formula; symmetry; case; experiment; functional; remark; result
Al₄In₂N₃Sb₃; P3m1, #156; -; -; LDA; doubtful: it includes the strain energy of another functional's geometry; formation energy -0.4 eV/atom
Sr3Hf3Al2C2; P-4m2; on the lattice of Ba3Hf3Al2C2; -; PBE; -; "mean distance to the nearest neighbour 2.610 Å; mean distance from the Sr site to its first shell of neighbours 3.144 Å"
ordered In₀.₅Al₀.₅N; Pmc2₁, #26; -; In0.5Al0.5N (alloy, wurtzite, P63mc): optical gap 2.56 eV (film, sputtered on sapphire, degenerate n-type 10^20-10^21 cm-3, Burstein-Moss shifted); HSE06@PBE; -; computed smallest direct gap 2.310 eV
titanium dioxide (TiO₂); P6₂22, #180; -; TiO2 (P42/mnm): volume 10.40 Å³/atom (diffraction); PBE; -; volume 20 Å³/atom
InScZnO4; R3m; +1.6% biaxial strain in the (11-20) plane, other dimensions held; -; PET-OMat-S (machine-learned potential); -; "energy relative to the unstrained cell 6.106 meV/atom; mean in-plane stress, positive in tension 4.542 GPa"
montroydite (HgO); Pnma; +1.5% shear strain between [001] and [100]; unstrained HgO (Pnma): static permittivity 9.4 (298 K, yellow form, at 100 kHz); PBE+D3(BJ); -; static dielectric constant 12
Mo₂SSe₂Te; -; free-standing 2D crystal; -; HSE06; doubtful; electron affinity 3.4 eV
PtTe₄V; P2/m, #10; +6.75% [100]/[010] shear strain; -; r2SCAN+rVV10; -; magnetic moment 0.3 μB/atom
HfO₆Pb₂Zr; P4/mmm, #123; -; -; SevenNet-0 (machine-learned potential); -; bulk modulus 162 GPa
Gd3Pd6Ni2Ga; P63/mmc; -; -; PBE+U; -; largest spin moment on one atom 6.950 μB
magnesium metastannate (MgSnO₃); R3c, #161; uniaxial strain ε = -1% along [0001]; -; PBEsol; without LO-TO splitting; highest zone-center phonon 671 cm-1
O₆Pb₂SnTi; Pmm2, #25; (100) plane strained biaxially by +2%; -; PBEsol; -; "longest distance from Ti to its first shell of neighbours 2.005 Å; strain normal to the (100) plane -1.419 %"
ZrMoN2; R-3m; at 20 GPa; -; TPSS; -; "density of states within about 0.2 eV of the Fermi level 0.486 states/eV per atom; mean Fermi velocity 5.168 10⁵ m/s"
SnSi3O8; C2; +1.5% uniaxial strain along [010]; -; PBEsol; doubtful; hole mass (harmonic mean over directions) 4.481 m_e
Ca₂CdGeO₅; Pmm2, #25; +4.5% [100]/[001] shear strain; -; PET-OMAD-S (machine-learned potential); -; "energy relative to the unstrained cell 0.905 meV/atom; shear stress 0.323 GPa"
AsGaPTl; I4̄m2, #119; -; -; PBEsol; -; "density 6.365 g/cm³; mean distance to the nearest neighbour 2.469 Å; lattice constant a 8.207 Å; lattice constant c 11.77 Å"
V2TaNbO8; C2/m; -; -; r²SCAN; doubtful: it includes the strain energy of another functional's geometry; formation energy -2.8 eV/atom
GePt₃Si₃Ti; Pm, #6; uniaxial strain ε = -2% along [010]; -; PBE; -; volume 16 Å³/atom
paraelectric lithium tantalate; -; -; "a = 5.22, c = 13.763 Å (trigonal); LiTaO3 (trigonal, R3c): density 7.45 g/cm³ (single crystal, 298 K)"; PBE; -; "density 7.202 g/cm³; mean distance to the nearest neighbour 1.990 Å; lattice constant a 5.224 Å; lattice constant c 13.81 Å; mean distance from the Ta site to its 6 nearest neighbours 1.997 Å"
Sn8SSe7; Pm; -; -; LDA; -; volume 25 Å³/atom
GaInSSe; Pm, #6; uniaxial strain ε = +0.75% along [100]; -; PBE0@PBE; -; computed band gap 2.0 eV
lead zirconate (PbZrO₃); P4mm, #99; -; PbZrO3 (Pbam): volume 14.25 Å³/atom (300 K, diffraction); r²SCAN; -; volume 15 Å³/atom
Na2MgNiF7; Imma; -; -; PBE+U; -; volume 13 Å³/atom
CGe₂Si; R3m, #160; -; -; MACE-MPA-0 (machine-learned potential); -; volume 16 Å³/atom